Computed values

- Mg$_3$O$_4$Zn (space group Pmmm, no. 47), +1% (100) biaxial strain: PBEsol volume 9.6 Å³ per atom
- TaNbB4 (space group P6/mmm): PBEsol volume 9.1 Å³ per atom
- F$_3$Ge$_3$O$_4$P (space group P1, no. 1): PBEsol volume 16.2 Å³ per atom
- Hg$_2$LaTl (space group Fm$\bar{3}$m, no. 225): PBEsol volume 25.6 Å³ per atom
- Al$_3$La$_2$Zn$_5$ (space group P$\bar{4}$m2, no. 115), pressure: 3 GPa: HSE06 volume 19.5 Å³ per atom
- HfNi$_3$Pt$_3$Ti (space group Fmmm, no. 69): PBEsol volume 13.6 Å³ per atom
- Al$_5$AsGaN$_5$ (space group P1, no. 1), +2.4% (001) biaxial strain: PBEsol volume 12.5 Å³ per atom
- Sr2ZrTiO6 (space group P4mm): PBEsol volume 13.1 Å³ per atom
- BiGeTe$_3$ (space group R$\bar{3}$, no. 148): MACE-MPA-0+D3(BJ) (machine-learned potential) volume 32.2 Å³ per atom
- Sc2MnPt9 (space group P4/mmm): r2SCAN volume 15.5 Å³ per atom
- Zr4NiGa (space group P4/mcc), at 3 GPa: PET-OMat-S (machine-learned potential) volume 18.9 Å³ per atom
- HfSc3Ru6Ni2 (space group R3m): r2SCAN volume 15.5 Å³ per atom
- disodium hexafluoroiridate (space group P$\bar{3}$1m, no. 162), pressure: 2.5 GPa: HSE06 volume 12.9 Å³ per atom
- F (space group R-3m), at 4 GPa: r2SCAN+D3(BJ) (remark: doubtful: two programs disagree under rVV10) volume 11.3 Å³ per atom
- Pd$_7$Ta$_6$ (space group R$\bar{3}$m, no. 166): N12 volume 16.0 Å³ per atom
- NbRhCu2Ni2 (space group Imm2): r2SCAN volume 12.3 Å³ per atom
- AuCaGa$_6$ (space group P4/mmm, no. 123): r2SCAN volume 19.5 Å³ per atom
- Si2H7NS (space group Cc), +0.75% biaxial strain in the (001) plane: rVV10 volume 12.3 Å³ per atom
- BaHfO$_6$SrV (space group F$\bar{4}$3m, no. 216): MACE-MPA-0 (machine-learned potential) volume 13.4 Å³ per atom
- MgZnC2N4 (space group R-3m): r2SCAN volume 10.7 Å³ per atom
- CoIrNi$_5$ (space group I4mm, no. 107): PBEsol volume 11.0 Å³ per atom
- C$_{22}$H$_4$F$_8$O$_2$ (space group P$\bar{1}$, no. 2), pressure: 4 GPa: PET-MAD-S 1.6+D3(BJ) (machine-learned potential) volume 9.0 Å³ per atom [experiment: C22H4F8O2 (P-1) at ambient pressure: volume 11.08 Å³/atom (296 K, diffraction)]
- W2N3 (space group P63/mmc), at 1.5 GPa: HSE06+D3(BJ) volume 10.5 Å³ per atom
- stannite Cu$_2$HgSiTe$_4$ (space group I$\bar{4}$2m, no. 121): HSE06 volume 28.2 Å³ per atom